Computed values

compound	symmetry	system	theory	result	measured
monoclinic perovskite BiScO3	-	-	DFT-HSE06	calculated band gap 3.84 eV	-
Bi1 Sb1 Te1	Pnma	-	DFT-HSE06	calculated least direct gap 0.26 eV; density 7.55 g/cm³; energy above competing phases 64 meV/atom	-
B2 Nd1 Ru3	P6/mmm	temperature: 300	PET-OMat, anharmonic (SCPH), on a structure that the potential relaxed and DFT didn't	lowest static frequency in the superlattice at 300 K by SCPH in a learned potential 43 cm⁻¹; static frequency of the softest mode that doubles the cell at 300 K by SCPH in a learned potential 48 cm⁻¹; anharmonicity σ, with zero-point motion, at 300 K by SCPH in a learned potential 0.23; vibrational free energy at 300 K by SCPH in a learned potential 1.5 meV per atom; temperature from which it is stable by SCPH in a learned potential 0.0 K; anharmonicity σ, without zero-point motion, at 300 K by SCPH in a learned potential 0.21	-
Mg6 Ni1 O8	Fm-3m	-	r²SCAN+U	lattice thermal conductivity along a at 300 K by the Boltzmann equation in r2SCAN+U 20.51 W/(m K); lattice thermal conductivity along b at 300 K by the Boltzmann equation in r2SCAN+U 20.51 W/(m K); lattice thermal conductivity along c at 300 K by the Boltzmann equation in r2SCAN+U 20.51 W/(m K); lattice thermal conductivity in its best direction at 300 K by the Boltzmann equation in r2SCAN+U 20.51 W/(m K); free path beyond which half of the heat is carried at 300 K by the Boltzmann equation in r2SCAN+U 49.1 nm; mean lattice thermal conductivity with one isotope of each element at 300 K by the Boltzmann equation in r2SCAN+U 21.39 W/(m K)	-
As1 Au1 Sr1	P6_3/mmc	-	DFT-r2SCAN	density 8.03 g/cm³; energy above competing phases -119 meV/atom; cohesive energy 3.75 eV/atom; states at Fermi level 0.03 per eV per atom	-
Fe1 Sn2 Zr6	P-62m	-	DFT-r2SCAN	volume 21.6 Å³ per atom	-
La3 O10 Re2	C2/m	-	DFT-r2SCAN	calculated band gap 0.48 eV	-
Mg3 S1 Se2	Cmc2_1	temperature: 300, mass of: Mg, mass: 63.3	Boltzmann equation in r²SCAN, with Mg's mass set to 63.3	mean lattice thermal conductivity at 300 K by the Boltzmann equation in r2SCAN, with one element's mass changed 11.37 W/(m K); lattice thermal conductivity in its best direction at 300 K by the Boltzmann equation in r2SCAN, with one element's mass changed 12.10 W/(m K); lattice thermal conductivity in its worst direction at 300 K by the Boltzmann equation in r2SCAN, with one element's mass changed 10.74 W/(m K); ratio of the best direction's lattice thermal conductivity to the worst's at 300 K by the Boltzmann equation in r2SCAN, with one element's mass changed 1.13; mean lattice thermal conductivity with one isotope of each element at 300 K by the Boltzmann equation in r2SCAN, with one element's mass changed 11.93 W/(m K); mean width of the phonons, as a share of their frequency, at 300 K by the Boltzmann equation in r2SCAN, with one element's mass changed 0.95 %	-
Ga3 La3 Ni2	C2/m	-	DFT-r2SCAN	ratio of the second-greatest to the greatest of the three principal plasma energies 0.98; share of sunlight that a flat surface absorbs 41 %; transmittance of daylight through a film 10 nm thick 23 %; plasmonic quality −ε1/ε2 at 633 nm 0.12; reflectance at 633 nm 57 %; contrast of the reflectance between polarisations at 633 nm 7 points	-
L10 PdZn	P4/mmm	-	DFT-r2SCAN	resistivity at 300 K 3.9 μΩ cm	-
SrAl2Sb2O7	R32	(0001) surface	r²SCAN+rVV10	ionization potential 4.95 eV	-
Ge1 Se4 Zn2	I-42m	window: 120 400	DFT-HSE06	scattering efficiency of the strongest Raman line between 120 and 400 cm⁻¹ in HSE06 1162.3 10⁻⁹ per cm and steradian; scattering efficiency of all the Raman lines between 120 and 400 cm⁻¹, longitudinal ones aside, in HSE06 2858.6 10⁻⁹ per cm and steradian; share of the strongest Raman line between 120 and 400 cm⁻¹ in the spectrum's area, in HSE06 34 %; highest vibration at Γ, without the longitudinal shift, in HSE06 286 cm⁻¹	-
Al1 O6 Y3	Cmc2_1	-	r²SCANh	energy of formation -3.76 eV per atom	-
SrIn5	P6/mmm	-	DFT-r2SCAN	net moment 0.00 μB per atom	-
Ga1 Gd3 O6	Cmc2_1	-	r²SCAN, quasi-harmonic to first order	mean linear thermal expansion at 300 K by r2SCAN 8.6 10⁻⁶/K; mean linear thermal expansion from 300 to 1000 K by r2SCAN 9.7 10⁻⁶/K; mean Grüneisen parameter at 300 K by r2SCAN 1.51; thermal pressure coefficient at 300 K by r2SCAN 3.63 MPa/K	linear thermal expansion coefficient = 9.76 10⁻⁶/K (polycrystal, 298 to 1273 K, high-temperature X-ray diffraction)
BaCaGa4O8	Imm2	-	DFT-r2SCAN	net moment 0.00 μB per atom	-
ordered Ba0.5Sr0.5TiO3	P4/mmm	wavelength: 589	DFT-HSE06	refractive index at 589 nm on HSE06's bands 2.28; birefringence at 589 nm on HSE06's bands 0.003	-
Ag3 S4 Si1	I-42m	-	DFT-r2SCAN	resistivity at 300 K 217.9 μΩ cm	-
Mg2 N2 Sr1	P-3m1	-	optB86b-vdW	energy of formation -0.88 eV per atom	-
Ag1 Al1 S2	P3m1	-	r²SCAN+rVV10	volume 18.1 Å³ per atom	volume = 18.14 Å³/atom (diffraction)
PrScGe	I4/mmm	-	DFT-r2SCAN	mean ε2 of the transitions between bands from 800 to 2500 nm 16.4; mean absorption of a small sphere in water from 700 to 1350 nm 4.4 μm² per μm³; mean absorption of a small sphere in water from 400 to 700 nm 15.9 μm² per μm³	-
B7 Re1 Sc3	Cmcm	-	DFT-r2SCAN	bulk modulus 206 GPa	-
antiperovskite Mn3CuN	Pm-3m	-	DFT-r2SCAN	bulk modulus 133 GPa	-
ordered InSb0.25P0.75	Amm2	-	r²SCAN+rVV10	net moment 0.00 μB per atom	-
Au2 Ca1 Zn3(11-20) surface	P6/mmm	-	DFT-r2SCAN	surface energy 1.01 J/m²	-
As1 Be1 P1 Si1(110) surface	Cc	-	DFT-r2SCAN	surface energy 1.16 J/m²	-
Fe4 Ho1 Tb1	F-43m	j: 1.1, double counting: fixed, bands: r2scan, kelvin: 600, wavelength: 5000	r²SCAN+DMFT at 600 K with J = 1.1 eV and a fixed double counting, paramagnetic, from the conductivity under 0.5 eV	plasma energy of the conductivity under 0.5 eV by DMFT 4.21 eV	-
Al2 Sc1	I4_1/amd	-	DFT-r2SCAN	energy of formation -0.45 eV per atom	Al2 Sc1 (Fd-3m): formation enthalpy = -141.6 kJ/mol (reaction calorimetry)
S2 Si2 Te1	Cc	-	strained cells' levels (r²SCAN, without spin-orbit coupling)	holes' deformation potential 1.9 eV	-
C1 Ni1 Y1(102) surface	P4_2/mmc	treated as non-magnetic	DFT-r2SCAN	surface energy 1.89 J/m²	-
Cu3 Te3 Y1	R-3	-	HSE06 with independent particles	electronic permittivity by independent particles on HSE06's bands 9.81; absorption coefficient at 193 nm on HSE06's bands 116.00 per μm	-
Mo1 N3 Y1	C2/c	-	DFT-r2SCAN	lattice thermal conductivity along a at 300 K by the Boltzmann equation in r2SCAN 5.19 W/(m K); lattice thermal conductivity along b at 300 K by the Boltzmann equation in r2SCAN 4.20 W/(m K); lattice thermal conductivity along c at 300 K by the Boltzmann equation in r2SCAN 8.26 W/(m K); free path beyond which half of the heat is carried at 300 K by the Boltzmann equation in r2SCAN 28.7 nm; mean lattice thermal conductivity with one isotope of each element at 300 K by the Boltzmann equation in r2SCAN 6.03 W/(m K); share of the heat-carrying phonons' scattering that is by four-phonon collisions at 300 K by the Boltzmann equation in r2SCAN 5.0 %	-